Calculated properties

| Compound | Symmetry | Case | observed | Functional | Volume [Å³/atom] |
|---|---|---|---|---|---|
| Ni<sub>15</sub>VSi<sub>8</sub>O<sub>32</sub> | Cm | - | - | r²SCAN+U | 10.2 |
| CdGeN<sub>2</sub> | Pna2<sub>1</sub> | - | - | r2SCAN | 13.2 |
| MgAl<sub>2</sub>S<sub>4</sub> | R-3m | - | MgAl2S4 (Pnma): volume = 19.10 Å³/atom (diffraction) | rev-vdW-DF2 | 20.7 |
| Cs<sub>2</sub>Rb<sub>3</sub>Na<sub>2</sub>Ag<sub>8</sub>V<sub>5</sub>O<sub>20</sub> | I-42m | - | - | r²SCAN+rVV10 | 15.8 |
| HfTa<sub>2</sub>C<sub>3</sub> | Immm | - | - | r2SCAN | 11.5 |
| Ba2In2O5 | Ima2 | - | volume = 16.97 Å³/atom (diffraction) | r²SCANh | 16.9 |
| LuZr2TaPbC3 | P63mc | - | - | r2SCAN | 15.5 |
| Ag<sub>2</sub>O<sub>3</sub> | Fdd2 | no spin | Ag2O3 (Fdd2): volume = 12.36 Å³/atom (diffraction) | HSE06 | 12.7 |
| Mg<sub>2</sub>SiO<sub>4</sub> | Imma | - | Mg2SiO4 (Pnma): volume = 10.37 Å³/atom (295 K, diffraction) | HSE06 | 9.6 |
| CsInS<sub>2</sub> | C2/c | - | - | r²SCAN+rVV10 | 31.5 |
| NbVO5 | P21/m | - | - | r²SCAN+rVV10 | 11.9 |
| Ge<sub>3</sub>SbN<sub>3</sub>S<sub>3</sub> | P6<sub>3</sub> | - | - | r²SCAN+rVV10 | 18.8 |
| Zr<sub>4</sub>Ni<sub>4</sub>SnGe<sub>3</sub> | P-43m | - | - | r²SCAN+rVV10 | 17.2 |
| K<sub>2</sub>BaB<sub>3</sub>CN<sub>2</sub> | C2 | - | - | r²SCAN+rVV10 | 25.2 |
| ZnS<sub>2</sub> | P-42<sub>1</sub>m | - | - | HSE06 | 24.4 |
| Ti<sub>3</sub>CN | P3<sub>1</sub>12 | - | - | r2SCAN | 11.7 |